Calculated properties

With r²SCAN, we obtain for tetragonal CaRhP (space group I41md, no. 109) a calculated band gap of 0.00 eV.

Calculations on cubic CsPbH3 (space group Pm-3m, no. 221) with HSE06 with spin-orbit coupling yield a HSE06 direct–fundamental gap difference including SOC of 0.03 eV and a HSE06 band gap reduction due to spin-orbit coupling of -0.12 eV.

Calculations on hexagonal MgPoO3 (space group P63, no. 173) with r²SCAN yield a volume of 14.2 Å³ per atom.

Calculations on orthorhombic Cs2AgTaS4 (space group F222, no. 22) with r²SCAN+rVV10 yield a volume of 31.6 Å³ per atom. When Cs2AgTaS4 (Fddd) is measured, the volume is 32.40 Å³/atom (diffraction).